Simulation summary

At the PBEsol level, Ti2PtSiGe [Pmc2_1] shows a density of states within about 0.4 eV of the Fermi level of 0.643 states/eV per atom.
According to RPA@r2SCAN, AuSnSb [P3m1] (remark: doubtful: it includes the strain energy of another functional's geometry) has a formation energy of -0.02 eV per atom.
At the optPBE-vdW level, AuAg4 [Immm] shows a formation energy of -0.03 eV per atom.
At the PBEsol level, Pb2SiTeSe3 [P21/m] (on the lattice of Ba2SiTeSe3) (remark: doubtful) shows a hole mass (harmonic mean over directions) of 0.969 m_e.
According to HSE06, Ag3AsO4 [R3c] (+0.5% uniaxial strain along [11-20]) has a calculated smallest direct gap of 1.420 eV. As measured, unstrained Ag3AsO4 (P-43n) has a band gap of 1.55 eV (powder, diffuse reflectance).
At the r2SCAN level, ErIrSi3 [I4mm] (uniaxial ε_[001] = +1.6%, ε_⊥ = 0) shows a net magnetic moment of 0.52 μB per atom.
According to r2SCAN+rVV10, WOBrCl3 [P1] has a formation energy of -1.37 eV per atom.
At the HSE06 level, VMoP2 [P-3m1] (remark: doubtful: it includes the strain energy of another functional's geometry) shows an energy relative to the P63/mmc order of 37.04 meV/atom.
At the PBEsol level, Sr2ZrTiO6 [Fm-3m] shows a mean electron effective mass of 0.57 electron masses.
At the HSE06 level, PbSnCdSe3 [Imm2] shows a calculated smallest direct gap of 1.153 eV.
At the HSE12s level, YAg2Ga2 [I4/mmm] (keeping the YAg2Si2 lattice) shows a density of states within about 0.2 eV of the Fermi level of 0.443 states/eV per atom.
According to HSE06, GePb3 [Pmmn] (remark: doubtful: it includes the strain energy of another functional's geometry) has a formation energy of 0.26 eV per atom.
According to r2SCAN, In2Te [Cmcm] (at a pressure of 4 GPa) has a longest distance from In to its first shell of neighbours of 3.077 Å and a change in volume of -9.663 %.
According to r2SCAN+D4+SOC, Xe [Fmmm] has a calculated band gap of 6.42 eV. Measurements on Xe (solid, Fm-3m) find a band gap of 9.3 eV (55 K).
According to HSE06, CsNaPdSi2 [P-6m2] has a mean electron effective mass of 0.36 electron masses.
At the PET-OMat-S (machine-learned potential) level, Cd2Zn2Se3Te [P3m1] shows a formation energy of -0.56 eV per atom.